First-principles data

Within r2SCAN+rVV10, ClHf₃N₃Se in R-3m is found to have a V/N of 15.6 Å³ per atom.
Within r2SCAN+rVV10, Cl₄HgNa₂ in Cmmm is found to have a V/N of 24.4 Å³ per atom.
Within r2SCAN+rVV10, CaH₂ in Fm-3m is found to have a V/N of 13.1 Å³ per atom. Experimentally, CaH2 (Pnma) has a volume of 11.98 Å³/atom (diffraction).
Be₂O₄Si in Imma was studied in r2SCAN meta-GGA, where its V/N equals 7.1 Å³ per atom. When Be2O4Si (R-3) is measured, the volume is 8.82 Å³/atom (diffraction).
Within HSE06 hybrid DFT, CsBiInF7 in Amm2 is found to have a V/N of 17.9 Å³ per atom.
Cl₆Cs₂Po in P-3m1 was studied in r2SCAN+rVV10, where its V/N equals 31.7 Å³ per atom.
β-ITe was studied in r2SCAN+rVV10, where its V/N equals 39.6 Å³ per atom. In experiments on it, the volume is 37.97 Å³/atom (diffraction).
Within DFT (PBE), GdMgTl in P6₃/mmc is found to have a V/N of 26.2 Å³ per atom.
Within r2SCAN meta-GGA, MgSe₄V₂ in I4₁/amd is found to have a V/N of 22.4 Å³ per atom.
LaNbO₆Ti in C2 was studied in r2SCAN meta-GGA, where its V/N equals 13.2 Å³ per atom.
Br₆Cs₂GeSn in R3m was studied in r2SCAN+rVV10, where its V/N equals 36.2 Å³ per atom.
Within r2SCAN+U+rVV10, Cs4FeSbCl12 in P4/mmm is found to have a V/N of 29.6 Å³ per atom.
Sb₃Ti₂Zr in P6₃/mmc was studied in r2SCAN meta-GGA, where its V/N equals 23.2 Å³ per atom.
Within DFT (PBEsol), NOU in F-43m is found to have a V/N of 12.2 Å³ per atom.
Within r2SCAN+rVV10, Ba₂Hg in I4/mmm is found to have a V/N of 44.2 Å³ per atom. Experiment gives it a volume of 44.66 Å³/atom (diffraction).
La4CuO7 in C2/m was studied in r2SCAN meta-GGA, where its V/N equals 15.2 Å³ per atom.
Within r2SCAN+U, O₆PaRb₂Ta in Fm-3m is found to have a V/N of 14.9 Å³ per atom.
γ-FeHO₂ in Cmc2₁ was studied in r2SCAN+U+rVV10, where its V/N equals 9.2 Å³ per atom. Measurements on it find a volume of 9.31 Å³/atom (diffraction).
ErKTe₂ in R-3m was studied in r2SCAN meta-GGA, where its V/N equals 35.0 Å³ per atom. In experiments on it, the volume is 34.06 Å³/atom (diffraction).
Within r2SCAN meta-GGA, OPtTh in I4₁/amd is found to have a V/N of 18.7 Å³ per atom.
Within r2SCAN+U, FeReO4 in I41md is found to have a V/N of 10.8 Å³ per atom.
Within r2SCAN+U, Li3Fe2O5 in C2 is found to have a V/N of 8.7 Å³ per atom.
Bi2O2Se in I4/mmm was studied in r2SCAN+D4, where its V/N equals 18.4 Å³ per atom. When it is measured, the volume is 18.49 Å³/atom (diffraction).
Within DFT (PBE), PbFCl-type BrCaF in P4/nmm is found to have a V/N of 23.0 Å³ per atom.
F₄V in Pmna was studied in r2SCAN+U+rVV10, where its V/N equals 12.1 Å³ per atom. Experiment gives F4V (P21/c) a volume of 12.83 Å³/atom (diffraction).
Within r2SCAN meta-GGA, SrCoN in Pbcm is found to have a V/N of 17.9 Å³ per atom.
AlF₆Na₃ in Fm-3m was studied in r2SCAN0, where its V/N equals 11.9 Å³ per atom. In experiments on AlF6Na3 (P21/c), the volume is 11.72 Å³/atom (diffraction).
Within DFT (PBEsol), CaMnNi2P2 in P-3m1 is found to have a V/N of 14.2 Å³ per atom.
orthorhombic B₂CU was studied in r2SCAN meta-GGA, where its V/N equals 11.1 Å³ per atom.
Within r2SCAN+U, BaCrO4 in I41/amd is found to have a V/N of 17.7 Å³ per atom. When BaCrO4 (Pnma) is measured, the volume is 15.38 Å³/atom (diffraction).
Within r2SCAN meta-GGA, Ge₃IrK in I4mm is found to have a V/N of 20.5 Å³ per atom.
Within r2SCAN+rVV10, InSbTeZn in Pmn2₁ is found to have a V/N of 31.4 Å³ per atom.